First-principles data

| Formula | Space group | Case | Theory | Remark | Volume [Å³ per atom] | experiment |
|---|---|---|---|---|---|---|
| tetradymite-type Bi2Se2Te | - | - | rVV10 | - | 31.9 | volume = 29.43 Å³/atom (diffraction) |
| B2 AlSc | Pm-3m | +2.4% (001) biaxial strain | PET-OMAD-S (machine-learned potential) | - | 19.0 | - |
| bcc indium | - | - | vdW-DF-cx | - | 26.8 | In (I4/mmm): volume = 25.49 Å³/atom (diffraction) |
| SbB5P6 | Amm2 | - | PBE+D3(BJ) | - | 16.2 | - |
| IrW3Ti4Si8 | Pm | uniaxial strain ε = +3% along [010] | PBEsol | - | 14.3 | - |
| alpha-tin monoxide | - | - | LDA | - | 17.0 | volume = 17.46 Å³/atom (diffraction) |
| CdSe | Fm-3m | - | r2SCAN | - | 23.1 | CdSe (P63mc): volume = 28.05 Å³/atom (diffraction) |
| In5PAs2Sb2 | Cm | -2.4% (010) biaxial strain | PBEsol | - | 29.2 | - |
| CdI2-type hafnium diselenide | - | pressurized to 4 GPa | vdW-DF-cx | - | 22.3 | - |
| CuCrSeTe | P3m1 | uniaxial strain ε = +0.8% along [0001] | PBEsol | - | 18.7 | - |
| MnTe | P63/mmc | - | PET-OMat-S (machine-learned potential) | not the ground state | 23.3 | MnTe (Fm-3m): volume = 26.73 Å³/atom (diffraction) |
| Ga2InScO6 | R3 | - | SevenNet-l3i5+D3(BJ) (machine-learned potential) | - | 11.0 | - |
| NbPSe | Immm | uniaxial strain ε = +3% along [010] | PBEsol | - | 17.3 | unstrained NbPSe (Immm): volume = 17.15 Å³/atom (diffraction) |
| zinc silicon nitride | P-6m2 | - | LDA | - | 11.0 | - |
| AlB5N6 | Amm2 | pressurized to 1.5 GPa | GFN1-xTB (tight binding) | - | 9.8 | - |
| rock-salt lead selenide | - | - | SevenNet-l3i5 (machine-learned potential) | - | 30.1 | volume = 28.45 Å³/atom (120 K, diffraction) |